## beta-Sn (I41/amd), -1% uniaxial strain along [001]
GFN1-xTB (tight binding) results
remark: without LO-TO splitting
highest optical phonon frequency at Γ: 208 1/cm
experiment: Sn (β-Sn, I41/amd): highest zone-centre phonon = 126.6 cm⁻¹ (Γ5 mode, zero-pressure value of fit to pressure data, Raman spectroscopy)

## Bi2Se6Sr3 (R-3m), uniaxial strain ε = -0.5% along [1-100]
MACE-MPA-0+D3(BJ) (machine-learned potential) results
remark: without LO-TO splitting
highest optical phonon frequency at Γ: 197 1/cm

## Mn5Os (Cmmm)
PBEsol results
remark: doubtful; without LO-TO splitting
highest optical phonon frequency at Γ: 268 1/cm

## Au2GaMn (Fm-3m), [110] axis strained by +2.4%, remaining dimensions unchanged
HSE06 results
remark: without LO-TO splitting
highest optical phonon frequency at Γ: 165 1/cm

## Mg2STe (P3m1), +0.75% (0001) biaxial strain
PET-OMAD-S (machine-learned potential) results
remark: without LO-TO splitting
highest optical phonon frequency at Γ: 335 1/cm

## O6PbSeSr (P312), lattice fixed to that of SrPbTeO6
PBEsol results
remark: without LO-TO splitting
highest optical phonon frequency at Γ: 617 1/cm

## Ga5PSb4 (Imm2)
PET-MAD-S 1.6 (machine-learned potential) results
remark: without LO-TO splitting
highest optical phonon frequency at Γ: 336 1/cm

## BCuTi (Cmcm), -2.25% biaxial strain in (001), no Poisson relaxation
MACE-MPA-0 (machine-learned potential) results
remark: without LO-TO splitting
highest optical phonon frequency at Γ: 746 1/cm

## In3PS3 (Cm), lattice fixed to that of In3AsS3
PBEsol results
remark: without LO-TO splitting
highest optical phonon frequency at Γ: 339 1/cm

## Ti2Bi (I4/mmm)
PET-OMat-S (machine-learned potential) results
remark: without LO-TO splitting
highest optical phonon frequency at Γ: 244 1/cm

## MnFe2Co3 (P2/m)
PBEsol results
remark: doubtful: the cells may be in different spin or electronic states, so their differences needn't come from the stated change; without LO-TO splitting
highest optical phonon frequency at Γ: 299 1/cm

## SrNi2As2 (I4/mmm), +3% biaxial strain in the (100) plane
PBEsol results
remark: without LO-TO splitting
highest optical phonon frequency at Γ: 243 1/cm

## KNbO6Y2 (C2/m), lattice fixed to that of KLa2NbO6
HSE06 results
remark: without LO-TO splitting
highest optical phonon frequency at Γ: 784 1/cm

## Ta5W (P4/mmm)
MACE-MPA-0 (machine-learned potential) results
remark: without LO-TO splitting
highest optical phonon frequency at Γ: 161 1/cm

## ScVO4 (P2/c)
PET-OMAD-S+D3(BJ) (machine-learned potential) results
remark: without LO-TO splitting
highest optical phonon frequency at Γ: 850 1/cm
experiment: ScVO4 (I41/a): highest zone-centre phonon = 826.1 cm⁻¹ (powder, Raman)

## AsCd2Sb3Sn2 (C2), uniaxial strain ε = -1.5% along [100]
r2SCAN results
remark: without LO-TO splitting
highest optical phonon frequency at Γ: 210 1/cm

## ZrSn3O8 (Pmmm)
PET-OMAD-S (machine-learned potential) results
remark: without LO-TO splitting
highest optical phonon frequency at Γ: 743 1/cm

## AlCuNbNi (F-43m)
r2SCAN results
remark: without LO-TO splitting
highest optical phonon frequency at Γ: 292 1/cm

## As2BaHf (R-3m)
SevenNet-0 (machine-learned potential) results
remark: without LO-TO splitting
highest optical phonon frequency at Γ: 180 1/cm

## CuSScSe (P3m1)
r2SCAN results
remark: without LO-TO splitting
highest optical phonon frequency at Γ: 354 1/cm

## Br4CsGeRb (I4mm), +1% (110) biaxial strain
r2SCAN results
remark: without LO-TO splitting
highest optical phonon frequency at Γ: 130 1/cm

## Al3Li2NiY3 (P-62m)
PBEsol results
remark: without LO-TO splitting
highest optical phonon frequency at Γ: 397 1/cm

## In4Al2P3As3 (P3m1), at 4 GPa
r2SCAN results
remark: without LO-TO splitting
highest optical phonon frequency at Γ: 470 1/cm

## Cl4In2Se (I4/mmm)
LDA results
remark: without LO-TO splitting
highest optical phonon frequency at Γ: 264 1/cm